DFT results

| Formula | Space group | Case | Theory | Remark | Theoretical smallest direct gap [eV] | measured |
|---|---|---|---|---|---|---|
| marshite (CuI) | - | - | PW91 | - | 1.143 | band gap = 3.06 eV (sphalerite, 298 K) |
| MgSiN2 | R-3m | - | WC | - | 5.156 | MgSiN2 (Pna21): smallest direct gap = 6.35 eV (film, optical transmittance) |
| ordered InSe$_{0.5}$S$_{0.5}$ | P$\bar{6}$m2 | - | HSE06@PBE | - | 1.164 | - |
| Zn$_{2}$CdTe$_{3}$ | C222$_{1}$ | - | DFT (PBE) | - | 0.849 | - |
| ordered WTe$_{1.5}$S$_{0.5}$ | - | ultrathin sheet | DFT (r2SCAN) | - | 1.372 | - |
| Al$_{2}$BiLaO$_{6}$ | P4/mmm | - | hybrid DFT (HSE06) | - | 4.632 | - |
| monoclinic ZrO$_{2}$ | - | at 16 GPa | HSE06@PBE | - | 6.262 | ZrO2 (monoclinic, P21/c) at ambient pressure: smallest direct gap = 5.3 eV (electron energy loss spectroscopy) |
| Cd$_{2}$AgCCl | P4/mmm | strained +1.5% in shear between [100] and [001] | PBEsol+D3(BJ) | - | 0.755 | - |
| LuNbO4 | P-4m2 | at 8 GPa | HSE06@PBE | - | 4.456 | - |
| AlSb | - | lattice parameters set to GaSb values | RPBE | - | 1.087 | unstrained AlSb (F-43m): smallest direct gap = 2.22 eV (300 K, optical) |
| ordered In$_{0.4}$Ga$_{0.6}$P$_{0.2}$As$_{0.8}$ | R3m | - | DFT (r2SCAN) | - | 0.383 | - |
| 1T-SnS$_{2}$ | - | - | DFT (LDA) | - | 1.597 | smallest direct gap = 2.88 eV (optical measurement) |
| AgCaAs | P$\bar{6}$2m | -1.6% isotropic strain within the (0001) plane | LDA+SOC | doubtful: the gap is so narrow that the bands may be crossed or inverted | 0.081 | - |
| AgI | Fm-3m | +1.6% biaxial strain in the (001) plane, other dimensions held | GLLB-SC | - | 2.825 | unstrained AgI (wurtzite, P63mc): band gap = 2.8 eV (300 K) |
| ordered Cd$_{0.5}$Zn$_{0.5}$I$_{2}$ | - | ultrathin sheet | rSCAN | - | 2.679 | - |
| FeTeSe | Pmn21 | -1% biaxial strain in the (001) plane | DFT (PBE) | - | 0.589 | - |